Sn2ZnS2Se in Imm2 was studied in PBEsol, where its density of states within about 0.2 eV of the Fermi level equals 0.156 states/eV per atom.

A 2D form of VWMoS₆ (fixed NbWMoS₆ cell) was studied in vdW-DF-C09, where its density of states within about 0.2 eV of the Fermi level equals 0.380 states/eV per atom.

orthorhombic RuPtO₄ in #65 (uniaxial [010] strain of +1%) was studied in PBEsol, where its density of states within about 0.2 eV of the Fermi level equals 0.615 states/eV per atom, its energy relative to the unstrained cell equals 1.134 meV/atom and its uniaxial stress, positive in tension equals 3.821 GPa.

Within revPBE, PtSn4 in Ccce (+2% biaxial strain in the (001) plane, other dimensions held) is found to have a density of states within about 0.2 eV of the Fermi level of 0.398 states/eV per atom, an energy relative to the unstrained cell of 8.457 meV/atom and a mean in-plane stress, positive in tension of 2.228 GPa.

Within PBE, face-centered cubic iridium is found to have a density of states within about 0.2 eV of the Fermi level of 0.962 states/eV per atom, a mean Fermi velocity of 7.588 10⁵ m/s, a shear modulus (Hill average) of 224.2 GPa, a Young's modulus (Hill average) of 554.0 GPa, an elastic constant C11 of 589.5 GPa and an elastic constant C12 of 228.7 GPa. Experiment gives it a shear modulus of 210 GPa (fcc, 298 K, annealed), a Young's modulus of 520 GPa (291 K), a C11 of 580 GPa (single crystal, 300 K) and a C12 of 242 GPa (single crystal, 300 K).

LaNi2As2 in P4/nmm was studied in WC, where its density of states within about 0.2 eV of the Fermi level equals 0.438 states/eV per atom.

cubic YbAu₂In in #225 ((111) biaxial strain, ε = -1.5%) was studied in PBEsol, where its density of states within about 0.2 eV of the Fermi level equals 0.374 states/eV per atom, its mean Fermi velocity equals 9.872 10⁵ m/s, its energy relative to the unstrained cell equals 4.428 meV/atom and its mean in-plane stress, positive in tension equals -2.372 GPa.

Within BLYP, rhombohedral CoNi₃Al₄ in #146 is found to have a density of states within about 0.2 eV of the Fermi level of 0.646 states/eV per atom.

orthorhombic Hf₃Zn in #25 was studied in revTPSS, where its density of states within about 0.2 eV of the Fermi level equals 0.858 states/eV per atom and its mean Fermi velocity equals 2.181 10⁵ m/s.

Within PBE+D3(BJ), rhombohedral Ga₃Sb₂PAs₄ in #160 (fixed Ga₃Al₂PAs₄ cell) is found to have a density of states within about 0.2 eV of the Fermi level of 0.426 states/eV per atom.

1T-PtSe2 in P-3m1 (-1.2% biaxial strain in the (0001) plane) was studied in LDA, where its density of states within about 0.2 eV of the Fermi level equals 0.260 states/eV per atom.

Within PBEsol, trigonal Al₂Mo in #164 is found to have a density of states within about 0.2 eV of the Fermi level of 0.567 states/eV per atom and a mean Fermi velocity of 4.276 10⁵ m/s.